{"compound": "Ag₃GeS₄", "space_group": "I4̄2m, no. 121", "system": "sulfur-site selenium, site fraction 1/16", "method": "r2SCAN", "DOS near EF (about ±0.4 eV) [states/eV per atom]": 0.530}
{"compound": "CoPdSi₄(112̄0)", "space_group": "R3̄m, no. 166", "system": "film 5.8 angstroms in thickness", "method": "optB88-vdW", "remark": "doubtful: it includes the strain energy of another functional's geometry", "E_surf [J/m2]": 1.5}
{"compound": "Ti₂TaB₆", "space_group": "P3̄1m, no. 162", "system": "neutral missing boron atom, 27-atom supercell, referenced to the pure elements", "method": "r2SCAN+SOC", "formation energy [eV]": 1.8}
{"compound": "Ta₂MoMn(110)", "space_group": "P4/mmm, no. 123", "system": "film 4.4 angstroms in thickness", "method": "r2SCAN", "average nearest-neighbor distance [Å]": 2.617, "slab thickness between the outermost nuclei [Å]": 2.209, "shortest interatomic distance [Å]": 2.606}
{"compound": "FePt₄", "space_group": "I4/m, no. 87", "method": "SevenNet-l3i5 (machine-learned potential)", "formation energy [eV atom⁻¹]": -0.1}
{"compound": "MnCu₂TeO₆", "space_group": "R3, no. 146", "method": "N12", "computed highest occupied to lowest unoccupied eigenvalue gap [eV]": 0.000}
{"compound": "MoCuAl₄(101)", "space_group": "P4/mmm, no. 123", "system": "film 6.7 angstroms in thickness", "method": "vdW-DF3-opt1", "remark": "doubtful: it includes the strain energy of another functional's geometry", "E_surf [J/m2]": 1.1}
{"compound": "KTaO3", "space_group": "Pm-3m", "system": "Cl substituting for O, 1 in 24", "method": "HSE06", "computed largest Eg near the Fermi energy [eV]": 3.456, "computed highest occupied to lowest unoccupied eigenvalue gap [eV]": 0.000, "experimental value": "undoped KTaO3 (Pm-3m): band gap 3.55 eV (295 K, spectroscopic ellipsometry)"}
{"compound": "ferroelectric LiTaO₃", "space_group": "R3c, no. 161", "system": "lithium-site sodium, site fraction 1/8", "method": "r2SCAN", "substitutional energy [eV]": 0.7}
{"compound": "Hf₃Zr₂Ge₃", "space_group": "P6₃/mcm, no. 193", "system": "zirconium-site tantalum, site fraction 1/8", "method": "PET-MAD-S 1.6 (machine-learned potential)", "substitutional energy [eV]": 0.5}
{"compound": "BaPtZnIn(112̄0)", "space_group": "R3m, no. 160", "system": "film 4.5 angstroms in thickness", "method": "HSE06", "workfunction [eV]": 2.8}
{"compound": "Mg₇Sb", "space_group": "Fm3̄m, no. 225", "method": "PBEsol", "DOS near EF (about ±0.4 eV) [states/eV per atom]": 0.402}
{"compound": "Sc₂Zn₂Sn", "system": "(100)-oriented film, about 10 Å thick, orientation given in the ordered crystal's axes, with hafnium in place of the outermost scandium", "method": "LDA", "DOS near EF (about ±0.2 eV) [states/eV per atom]": 0.799}
{"compound": "Sc₂Pt₂Ga", "system": "(100)-oriented film, approximately 8 Å thick, indexed in the unit cell of the ordered structure", "method": "optB88-vdW", "workfunction [eV]": 4.5}
{"compound": "Pd₄Zn₂SnGe", "space_group": "P4/mmm, no. 123", "method": "r2SCAN+D3(BJ)", "DOS near EF (about ±0.4 eV) [states/eV per atom]": 0.362}
{"compound": "La2Au4AgGa3", "space_group": "C222", "system": "Sn substituting for Ga (4-fold site), 1 in 9", "method": "PBEsol", "DOS near EF (about ±0.4 eV) [states/eV per atom]": 0.570}
{"compound": "Al₂O₃", "space_group": "P2₁/c, no. 14", "system": "oxygen-site phosphorus (site 1 of 3), 4.17% P doping", "method": "r2SCAN", "net spin magnetic moment per cell [μ_B]": 1, "highest spin moment of any atom [μ_B]": 0.418}
{"compound": "Y₄Ag₃Zn(110)", "space_group": "P4/mmm, no. 123", "system": "film 10.1 angstroms in thickness", "method": "HISS", "computed electronic band gap [eV]": 0.0}
{"compound": "Y₆RuGa₂(101̄0)", "space_group": "P6̄2m, no. 189", "system": "film 20.0 angstroms in thickness", "method": "r2SCAN", "average nearest-neighbor distance [Å]": 2.985, "slab thickness between the outermost nuclei [Å]": 18.72, "shortest interatomic distance [Å]": 2.870}
{"compound": "Y₅AgCu₂", "space_group": "I4/mcm, no. 140", "system": "neutral interstitial copper, 32-atom supercell, referenced to the pure elements", "method": "LDA", "remark": "doubtful: it includes the strain energy of another functional's geometry", "formation energy [eV]": -0.2}
{"compound": "KCuH2", "space_group": "I-42d", "method": "LDA", "formation energy [eV atom⁻¹]": -0.3}
{"compound": "Fe2C", "system": "(010) film, about 10 Å thick, with Mn for the outermost Fe", "method": "r2SCAN", "magnetic moment per atom [μB per atom]": 1.4}
{"compound": "La2Se3", "space_group": "P21/m", "system": "Te substituting for Se (4-fold site), 1 in 24", "method": "r2SCAN", "substitutional energy [eV]": 1.0}
{"compound": "Pt3NiAl5", "space_group": "P3m1", "system": "neutral Ni interstitial, 36-atom cell, from the pure elements", "method": "PBEsol", "formation energy [eV]": -1.3}
{"compound": "AuCu₂Zn", "system": "(100)-oriented film, t ≈ 8 Å, outermost Au atoms replaced with Ag", "method": "HSE06", "workfunction [eV]": 4.3}
{"compound": "Sc₃Ru₂Cu(110)", "space_group": "P4/mmm, no. 123", "system": "film 4.5 angstroms in thickness", "method": "r2SCAN+rVV10", "workfunction [eV]": 3.9}
{"compound": "Cu₃SbTe₄", "space_group": "I4̄2m, no. 121", "method": "PET-OMat-S (machine-learned potential)", "mean atomic volume [Å³/atom]": 29}
{"compound": "TiNb₃C₂P₂", "space_group": "P3m1, no. 156", "method": "LDA", "remark": "doubtful: it includes the strain energy of another functional's geometry", "formation energy [eV atom⁻¹]": -1.0}
{"compound": "Zr₂TiSe₃Te₃", "space_group": "P3m1, no. 156", "method": "SOGGA", "remark": "doubtful", "DOS near EF (about ±0.4 eV) [states/eV per atom]": 0.342}
{"compound": "ZnGaNO", "space_group": "Pmc2₁, no. 26", "method": "r2SCAN", "formation energy [eV atom⁻¹]": -1.1}
{"compound": "LaAgCu", "system": "(110)-oriented film, about 8 Å thick, orientation given in the ordered crystal's axes, with lutetium in place of the outermost lanthanum", "method": "HISS", "computed electronic band gap [eV]": 0.0}
{"compound": "Ti₂CSb(112̄0)", "space_group": "R3̄m, no. 166", "system": "film 6.4 angstroms in thickness", "method": "HSE06", "remark": "doubtful: it includes the strain energy of another functional's geometry", "E_surf [J/m2]": 1.7}